{"compound": "Ca2MgPd4Al3", "space_group": "P-4m2", "method": "MACE-MPA-0 (machine-learned potential)", "V/N [Å³ per atom]": 19.7}
{"compound": "C24H12", "space_group": "P21/c", "system": "at 3 GPa", "method": "PET-OMAD-S+D3(BJ) (machine-learned potential)", "V/N [Å³ per atom]": 8.0, "experimental value": "C24H12 (P21/c) at ambient pressure: volume = 9.85 Å³/atom (diffraction)"}
{"compound": "Sc4Pd2AgIn", "space_group": "#166", "system": "(11-20) in-plane biaxial strain of -0.5%", "method": "DFT (r2SCAN)", "V/N [Å³ per atom]": 19.4}
{"compound": "WMo3", "space_group": "#225", "system": "under an applied pressure of 5 GPa", "method": "SevenNet-0 (machine-learned potential)", "V/N [Å³ per atom]": 15.7}